In the lab, RuAl (Pm-3m) shows a resistivity of 14.3 μΩ cm (polycrystal, 300 K, van der Pauw). According to r²SCAN, CsCl-type RuAl has an electron-phonon resistivity at 300 K of 6.7 μΩ cm. According to GGA-PBEsol, hexagonal HfTaN2 (P-6m2) has an electron-phonon resistivity at 300 K of 21.5 μΩ cm. As measured, unstrained Ti (P63/mmc) has a resistivity of 39 μΩ cm (polycrystal, 273 K, handbook value). According to GGA-PBEsol, Ti (Fm-3m) (+0.8% biaxial strain in the (111) plane) has an electron-phonon resistivity at 300 K of 37.1 μΩ cm. According to GGA-PBEsol, WTaC2 (Imm2) has an electron-phonon resistivity at 300 K of 31.2 μΩ cm. In the lab, YB2 (P6/mmm) shows a resistivity of 39 μΩ cm (300 K). At the GGA-PBEsol level, AlB2-type YB2 (P6/mmm) shows an electron-phonon resistivity at 300 K of 12.9 μΩ cm. At the r²SCAN level, hexagonal ordered Hf0.5Zr0.5N (P-6m2) shows an electron-phonon resistivity at 300 K of 19.9 μΩ cm. Experimentally, Nb3Sb (Pm-3n) has a resistivity of 70 μΩ cm (single crystal, 295 K, spot-welded leads). According to r²SCAN, Cr3Si-type Nb3Sb (remark: doubtful) has an electron-phonon resistivity at 300 K of 73.2 μΩ cm. In experiments on unstrained Li (bcc, Im-3m), the resistivity is 8.55 μΩ cm (273 K). At the r²SCAN level, cubic Li (Im-3m) (-1.6% biaxial strain in the (001) plane) shows an electron-phonon resistivity at 300 K of 9.9 μΩ cm.